Calculations on PdAsH (Imma) with r2SCAN yield a computed band gap of 0.0 eV.

Calculations on AgAuBr2 (C2) with HSE06 yield a computed band gap of 2.9 eV.

With HSE06, we obtain for ZnMoN2 (P63/mmc) a computed band gap of 1.2 eV.

Calculations on Ca2TiSi3O10 (P-1) with HSE06 yield a computed band gap of 4.8 eV.

Calculations on CsYZnSe3 (Cmcm) with an optimally tuned hybrid with spin-orbit coupling yield a computed band gap of 3.7 eV. In the lab, it shows a band gap of 2.41 eV (orthorhombic, single crystal, (010) face).

With r2SCAN, we obtain for LuNiCd5 (C2/m) a computed band gap of 0.0 eV.

Calculations on InGaS3 (P-3m1) with r2SCAN+rVV10 yield a computed band gap of 1.2 eV. When InGaS3 (P61) is measured, the band gap is 2.73 eV (imaging spectroscopic ellipsometry).

Calculations on Sr(HF)2(HF2)F (P1) with HSE06 yield a computed band gap of 9.5 eV.

With HSE06, we obtain for BeCN2 (Cmc21) a computed band gap of 2.0 eV.

Calculations on BaN2 (C2/c) with r2SCAN+rVV10 yield a computed band gap of 0.0 eV.

With r2SCAN, we obtain for BaU4O12 (Im-3m) a computed band gap of 0.5 eV.

Calculations on LaTiNbO6 (Cm) with HSE06 yield a computed band gap of 4.8 eV.

With HSE06, we obtain for AgP2 (P21/c) a computed band gap of 1.2 eV.

Calculations on Zn2SnS3 (Pnma) with r2SCAN yield a computed band gap of 1.9 eV.

Calculations on TlOCl (Pmmn) with vdW-DF3-opt2 yield a computed band gap of 0.6 eV.

Calculations on CsAgO (I4/mmm) with G0W0 with spin-orbit coupling yield a computed band gap of 3.1 eV.

With HSE06, we obtain for Sr2AlSbO6 (I4/m) a computed band gap of 4.3 eV.

With DD-r2SCANH with spin-orbit coupling, we obtain for K2SiAs2 (Ibam) a computed band gap of 2.2 eV.

Calculations on Cs2AuF (R-3m) with HSE06 yield a computed band gap of 2.9 eV.

With HSE06, we obtain for InSBr (Pmmn) a computed band gap of 2.7 eV.

With GW (G₀W₀@r2SCAN), we obtain for RbNaBaH4 (I4mm) (start: r²SCAN) a computed band gap of 5.5 eV.

Calculations on Lu(H2PO2)3 (R-3) with r2SCAN yield a computed band gap of 6.2 eV.

With HSE06, we obtain for NaCrSe2 (R-3m) a computed band gap of 1.4 eV.

Calculations on Rb2Mo2O7 (P21/c) with r2SCAN+rVV10 yield a computed band gap of 2.8 eV.